Task: estimate the r2SCAN result for InPtZrLi in P4/nmm.
Answer: volume 18 Å³ per atom

Q: What does PBEsol give for monoclinic Nb6C5 in C2/m?
A: The bulk modulus is 258 GPa.

Q: What does LDA give for GaNiW4S8 in F-43m?
A: The volume is 17 Å³ per atom.

Q: What does PBEsol give for CaMgAl2O5 in Cm?
A: The median energy of the optical transitions is 10.33 eV.

Q: What does HSE12s give for LaCuO3 in Pm-3m (at 4 GPa)?
A: The volume is 11 Å³ per atom.
When LaCuO3 (P4/mmm) at ambient pressure is measured, the volume is 11.59 Å³/atom (diffraction).

Q: What does r2SCAN give for ferroelectric TaLiO3 (remark: doubtful)?
A: The mean electron effective mass is 1.07 electron masses.

Task: estimate the PBEsol result for Pb2S3 in C2/c.
Answer: density 6.920 g/cm³, mean distance to the nearest neighbour 2.500 Å, lattice constant a 9.235 Å, lattice constant b 6.721 Å, lattice constant c 8.361 Å and β of the conventional cell 109.2 °

Task: estimate the HSE06 result for NiRh6V5 in Immm (-3% uniaxial strain along [100], other dimensions held).
Answer: calculated band gap 0.0 eV